Simulation summary

Compound	Symmetry	System	Theory	Volume [Å³/atom]	experiment
γ′-AlNi3	-	-0.8% uniaxial strain along [111]	EAM (force field)	11.0	-
Ag2BeGeSe4	C2	-	PBEsol	22.4	-
Re	P6_3/mmc	-	MS0	14.4	-
Al3In2N4Sb	Imm2	-	PBEsol	14.9	-
V3Zr	P4/nmm	-	AM05	15.5	-
Pb6S2SeTe3	C2/m	-	PBEsol	29.8	-
Ru	-	-0.75% uniaxial strain along [11-20]	LAK	14.0	unstrained Ru (P63/mmc): volume = 13.55 Å³/atom (diffraction)
Cs2F6LiN	Fm-3m	at 6 GPa	WC	13.1	-
AsSbSTe2	Cm	-	vdW-DF-C09	27.2	-
Pb3S9SrTa2	P-3m1	-	HSE06	27.4	-
F5HHfK2	Amm2	at 16 GPa	PBEsol	11.0	-
Ca3SeTe2	P-3m1	-	LDA	28.3	-
Co3Ge2Si2Zr	Pm	-	SG4	13.4	-
YHfNO2	I212121	at 20 GPa	r²SCAN+rVV10	11.8	-
Al2CuYZn	I4mm	-	PET-OMat-S (machine-learned potential)	18.0	-
Cl5NbRb2Se	I4mm	-	HSE06	30.6	-